Simulation summary

* Pt2Se10Sn2Ti (space group #12), 2D sheet, number of layers: 1: rVV10 formation energy from the elements -0.35 eV atom⁻¹
* AuNi3Sb8 (space group #148): HSE06 (remark: doubtful: it includes the strain energy of another functional's geometry) formation energy from the elements -0.19 eV atom⁻¹
* Co2Al5 (space group P63/mmc): r2SCAN formation energy from the elements -0.43 eV atom⁻¹ [measured: formation enthalpy = -70 kcal/mol (298 K)]
* Sr3ReO6 (space group I4/m): r2SCAN formation energy from the elements -2.65 eV atom⁻¹
* As7Cd4P (space group #1): AM05 (remark: doubtful: it includes the strain energy of another functional's geometry) formation energy from the elements -0.02 eV atom⁻¹
* CuIrNi2Sc4 (space group #166): HSE06 formation energy from the elements -0.65 eV atom⁻¹
* ZnO (space group Pbca): r2SCAN formation energy from the elements -1.60 eV atom⁻¹ [measured: ZnO (P63mc): formation enthalpy = -348.28 kJ/mol (298.15 K)]
* Cd2Pr (space group #191): PBEsol formation energy from the elements -0.34 eV atom⁻¹ [measured: formation enthalpy = -138 kJ/mol (powder, 298 K, solution calorimetry in liquid Sn)]
* PdSi2Ti2 (space group #127): HSE06 formation energy from the elements -0.88 eV atom⁻¹
* Cd2SeTe (space group #129): PET-MAD-S 1.6 (machine-learned potential) formation energy from the elements -0.52 eV atom⁻¹
* Pt3S9SeSn2 (space group #8), 2D sheet, number of layers: 1: MACE-MPA-0+D3(BJ) (machine-learned potential) formation energy from the elements -0.36 eV atom⁻¹
* TiW4 (space group I4/m): r2SCAN formation energy from the elements -0.07 eV atom⁻¹
* Zr4PtAg (space group P4/mmm): r²SCAN+SOC (remark: doubtful: it includes the strain energy of another functional's geometry) formation energy from the elements -0.44 eV atom⁻¹
* ZrAgAl (space group Cmcm): r²SCAN-L (remark: doubtful: it includes the strain energy of another functional's geometry) formation energy from the elements -0.29 eV atom⁻¹
* Sc3In2Al3N8 (space group P3m1): r2SCAN formation energy from the elements -1.25 eV atom⁻¹
* Si5Sn3Y4 (space group #5): HSE06 formation energy from the elements -0.43 eV atom⁻¹
* CuTiGe (space group P63mc): OFR2 (remark: doubtful: it includes the strain energy of another functional's geometry) formation energy from the elements -0.41 eV atom⁻¹
* AgInS3Ti (space group #63): r2SCAN formation energy from the elements -0.93 eV atom⁻¹
* CuHfTe2Ti5 (space group #38): HSE06 formation energy from the elements -0.38 eV atom⁻¹
* Bi3CuO6 (space group #10): HSE06 formation energy from the elements -0.88 eV atom⁻¹
* Cu4PbS8SnZn2 (space group #6): r2SCAN formation energy from the elements -0.52 eV atom⁻¹
* F6NbZn (space group #148): r²SCAN+rVV10 formation energy from the elements -2.96 eV atom⁻¹
* CuNbSn (space group #62): BLYP (remark: doubtful: it includes the strain energy of another functional's geometry) formation energy from the elements 0.23 eV atom⁻¹
* CaAuBi (space group F-43m): r2SCAN formation energy from the elements -0.81 eV atom⁻¹